Compound; Symmetry; System; Functional; Result; measured
InScN2; Cm; -; PET-OMat-S (machine-learned potential); "Hill shear modulus 47.20 GPa; Hill-averaged Young's modulus 125.9 GPa; Poisson's ratio (Voigt–Reuss–Hill average) 0.334; speed of sound (longitudinal, polycrystalline) 6.095 km s⁻¹; S-wave velocity of the polycrystalline material 3.043 km s⁻¹; Debye temperature ΘD from the average sound velocity 409.5 K"; -
zinc-blende AlP; -; -; PBE+D3(BJ); "Hill shear modulus 47.01 GPa; Hill-averaged Young's modulus 119.2 GPa; c11 127.5 GPa; c12 64.63 GPa; c44 61.53 GPa"; -
rutile NbO2; -; -; SevenNet-0 (machine-learned potential); "Hill shear modulus 68.50 GPa; Hill-averaged Young's modulus 186.3 GPa; c11 294.9 GPa; c12 246.2 GPa; c13 162.4 GPa; c33 281.9 GPa"; NbO2 (tetragonal, I41/a): shear modulus = 97.7 GPa (298 K, Hill average from single-crystal constants, ultrasonic pulse)
SrTiO3; Pm-3m; in the unit cell of SrFeO3; PBEsol; "Hill shear modulus 145.1 GPa; Hill-averaged Young's modulus 366.6 GPa; c11 487.2 GPa; c12 143.0 GPa; c44 129.5 GPa"; "unstrained SrTiO3 (Pm-3m): Young's modulus = 285 GPa, C12 = 102.5 GPa (single crystal, 293 K, ultrasonic), C44 = 123.6 GPa (single crystal, 293 K, ultrasonic); unstrained SrTiO3 (cubic, Pm-3m): C11 = 316 GPa (single crystal, 298 K, adiabatic); unstrained SrTiO3 (perovskite, cubic, Pm-3m): shear modulus = 116.78 GPa (298 K, Hill average of single-crystal constants, ultrasonic pulse)"